DFT results

When BiPd$_{4}$SbSr$_{2}$ (space group C2/c, no. 15) is calculated with HSE06 (remark: doubtful: it includes the strain energy of another functional's geometry), the ΔE$_{f}$ is -0.9 eV/atom.
When NbPbSn$_{2}$Ti$_{2}$Zr$_{3}$ (space group Amm2, no. 38) is calculated with PET-OMat-S (machine-learned potential), the ΔE$_{f}$ is -0.3 eV/atom.
We ran PBEsol on AsCu$_{6}$PS$_{4}$Se$_{4}$ (space group Amm2, no. 38) and found that its ΔE$_{f}$ is -0.2 eV/atom.
We ran SevenNet-l3i5 (machine-learned potential) on MoSe$_{2}$ (space group Pa$\bar{3}$, no. 205) and found that its ΔE$_{f}$ is -0.2 eV/atom. As measured, MoSe2 (P63/mmc) has a formation enthalpy of -234.2 kJ/mol, or -0.8091 eV/atom (powder, 298.15 K, fluorine-combustion calorimetry).